Crystal & Space group & System & experimental value & Method & Remark & Result \\
\hline
Al3 V5 & I-4m2 & (1 0 0) face, 7.4 Å thick film & - & HSE & - & density of states within about 0.2 eV of the Fermi level 0.480 states/eV per atom \\
Ba2CaPt7B2 & C2/m & neutral Ca-on-Pt antisite (13-fold site), 36-atom cell & - & HSE12s & - & density of states within about 0.4 eV of the Fermi level 0.238 states/eV per atom \\
2H-AgAlO2 & - & - & AgAlO2 (Pna21): band gap = 2.95 eV (powder) & HSE & - & calculated widest gap near the Fermi level 2.932 eV; calculated gap between filled and empty levels 2.932 eV \\
Co2Ni3Cu & P-3m1 & neutral Cu vacancy, 36-atom cell & - & BEEF-vdW & - & density of states within about 0.4 eV of the Fermi level 1.238 states/eV per atom; spin polarisation near the Fermi level -68.10 %; net spin moment of the cell 30.7 μB; largest spin moment on one atom 1.764 μB \\
Zr2PtGe2 & P4/mbm & (100) surface, 6.5 Å film & - & HISS & - & electron affinity 3.4 eV \\
MgTa2Se4 & Pnnm & - & - & GGA-PBEsol & - & volume 20 Å³ per atom \\
Be1 Mg1 O4 Zn2 & I-42m & - & - & SevenNet-l3i5 (machine-learned potential) & - & formation energy -2.0 eV per atom \\
Al2 Rh1 Ru3 Ti2 & Pmm2 & - & - & r²SCAN & - & density of states within about 0.4 eV of the Fermi level 0.332 states/eV per atom \\
Nb4 Pt1 Ta5 & P4/mmm & - & - & OFR2 & doubtful: it includes the strain energy of another functional's geometry & formation energy -0.1 eV per atom \\
Sn2 Sr1 Te3 & P-3m1 & neutral point defect V_Sn, 24-atom cell, chemical potentials of the pure elements & - & MS1 & doubtful: it includes the strain energy of another functional's geometry & formation energy 1.3 eV \\
Cs2 F6 Sn1 & Fm-3m & point defect K_Cs, 12.5% K-doped & - & GGA-PBEsol & - & lattice constant a 9.082 Å; mean distance from the doped site to its 12 nearest neighbours 3.155 Å; change in volume per atom -2.105 % \\
Pd3 Pt3 Rh1 & R-3 & - & - & r²SCAN & - & density of states within about 0.4 eV of the Fermi level 1.555 states/eV per atom \\
Ag3ICl2Br6 & C2/m & - & - & GGA-PBEsol & - & highest zone-centre vibration of the computed cell 177.9 cm⁻¹; energy of mixing from AgIBr2 and AgClBr2 in the C2/m structure 5.141 meV/atom \\
Cd3 S1 Se1 Te1 & P63mc & (10-10) face, 7.5 Å thick film & - & r²SCAN & - & ionization energy 5.5 eV \\
Ag2 Au1 Pt1 & Pmm2 & neutral point defect V_Ag (next to 6 Ag, 2 Au and 4 Pt), 32-atom host supercell & - & HSE & - & density of states within about 0.4 eV of the Fermi level 0.272 states/eV per atom \\
Cr1 N4 Nb1 Ti2 & R3m & neutral point defect V_N (next to 6 Ti), 32-atom host supercell & - & HSE & - & largest spin moment on one atom 2.575 μB \\